crystal; space group; system; functional; remark; result; experiment
Ta3Ti2CN4; P-6m2; -; r2SCAN-L; -; calculated E_g 0.00 eV; -
Mg3AuN; Pm-3m; -; PET-OMAD-S (machine-learned potential); -; lowest q = 0 optical phonon frequency ν_opt (minus sign if imaginary) 115.5 cm⁻¹; -
titanium cobalt germanide TiCo4Ge3; #139; -; DFT (PBEsol); without LO-TO splitting; highest-frequency Γ mode without LO–TO splitting 278 cm⁻¹; -
MgMoO4 (magnesium molybdate); #63; -; DFT (PBEsol); doubtful; electron effective mass 3.11 m_e; -
LaSi3; Pmmn; -; HSE12s; -; average DOS within approximately ±0.2 eV of the Fermi level 0.447 states/eV per atom; -
strontium platinum tin silicide SrPtSn2Si; #107; -; MS1; -; volume 23.2 Å³/atom; -
MgIn3; I4/mmm; -; PET-OMAD-S (machine-learned potential); -; lowest q = 0 optical phonon frequency ν_opt (minus sign if imaginary) 68.41 cm⁻¹; -
Y3GaN; Pm-3m; -; vdW-DF-cx; -; average DOS within approximately ±0.4 eV of the Fermi level 0.371 states/eV per atom; -
calcite (calcium carbonate); -; -; MACE-MPA-0 (machine-learned potential); -; formation energy per atom -2.46 eV per atom; formation enthalpy -1206.9 kJ/mol (calcite)
Cr2Ta2C3; C2/m; -; DFT (PBEsol); without LO-TO splitting; highest-frequency Γ mode without LO–TO splitting 780 cm⁻¹; -
Be2Cd2S3Se; #156; -; TASK; -; electron effective mass 0.27 m_e; -
ordered Ga0.5Al0.5Sb; #26; -; DFT (PBEsol); -; bulk modulus 53 GPa; -
α-dimagnesium tricarbide; -; +2.25% shear, axes [001] and [010]; DFT (PBEsol); -; ε_s 10.7; -
intermetallic AgInSn2; #123; +6.75% shear, axes [100] and [001]; HISS; without LO-TO splitting; highest-frequency Γ mode without LO–TO splitting 110 cm⁻¹; -
InB5P6; #146; -; PET-OMat-S (machine-learned potential); -; formation energy per atom -0.15 eV per atom; -
Ge2SiN4; #160; -; GLLB-SC; -; calculated minimum direct band gap 3.771 eV; -
Ga2Te5 (digallium pentatelluride); #87; -; DFT (PBEsol); -; "lowest q = 0 optical phonon frequency ν_opt (minus sign if imaginary) 60.07 cm⁻¹; average lattice thermal conductivity at 300 K 2.469 W/m-K; κ_ph(300 K) perpendicular to the c axis 2.199 W/m-K; κ_ph ∥ c at 300 K 3.007 W/m-K; average κ_L at 300 K (isotopically pure) 2.513 W/m-K"; -
Ba2SrTeS2; #8; -; DFT (PBEsol); -; "harmonic average of the effective mass of holes over crystal directions 0.472 m_e; VRH shear modulus G 23.19 GPa; E_Hill 58.43 GPa; highest Γ-point phonon frequency of the simulation cell 215.6 cm⁻¹; mixing energy relative to Ba2SrS3 and Ba2SrTe3 in the P-3m1 structure 49.97 meV atom⁻¹; VRH Poisson's ratio 0.260"; -
calcium platinum silicide CaPtSi3; #107; -; optB86b-vdW; -; average DOS within approximately ±0.2 eV of the Fermi level 0.282 states/eV per atom; -
SrCaAu2Ga2; P-3m1; -; DFT-LDA; -; average DOS within approximately ±0.2 eV of the Fermi level 0.564 states/eV per atom; -
chromium indium boride Cr2InB; #194; -; DFT (PBEsol); -; "shear sound speed (polycrystalline) 3.693 km/s; θ_D from elastic constants 524.2 K"; -
intermetallic Ca2CoPt3; #166; -; r2SCAN meta-GGA; not the ground state; volume 18.0 Å³/atom; -
Na4Be4AsP3; #107; -; r2SCAN meta-GGA; -; "a 5.363 angstrom; lattice parameter c 13.43 angstrom; crystallographic density D_x 2.544 g cm⁻³; average nearest-neighbor distance ⟨d_NN⟩ 2.471 angstrom; shortest As–neighbor distance in the first coordination shell 2.350 angstrom; largest As–ligand distance in the first coordination shell 2.350 angstrom"; -
Ti4AlN2S; #187; -; r2SCAN-L; -; formation energy per atom -1.45 eV per atom; -
In8N5P3; #156; -; PET-OMat-S (machine-learned potential); -; lowest q = 0 optical phonon frequency ν_opt (minus sign if imaginary) 28.31 cm⁻¹; -
MnCu; P4/mmm; -; LDA+SOC; -; magnetic moment 0.00 μB/atom; -
BePbZnCdS4; I-4; -; PET-OMat-S (machine-learned potential); -; highest Γ-point phonon frequency of the simulation cell 480.4 cm⁻¹; -
ScAs3Te6; #160; -; r2SCAN+D3(BJ); -; electron effective mass 0.14 m_e; -
Zn4CdS3Se2; #107; -; DFT (PBEsol); without LO-TO splitting; highest-frequency Γ mode without LO–TO splitting 315 cm⁻¹; -
intermetallic ZrCu6Al; #123; using the ZrNi6Al cell parameters; r2SCAN meta-GGA; -; "average nearest-neighbor distance ⟨d_NN⟩ 2.498 angstrom; avg. NN distance at the Cu site (12 neighbors) 2.562 angstrom"; -
hafnium niobium sulfide HfNb3S6; #148; -; MACE-MPA-0 (machine-learned potential); -; bulk modulus 48 GPa; -
SO2 (sulfurous anhydride); #4; at 1.5 GPa; rVV10; without LO-TO splitting; highest-frequency Γ mode without LO–TO splitting 1216 cm⁻¹; SO2 (Aea2) at ambient pressure: highest zone-centre phonon 1322 cm⁻¹ (infrared absorption)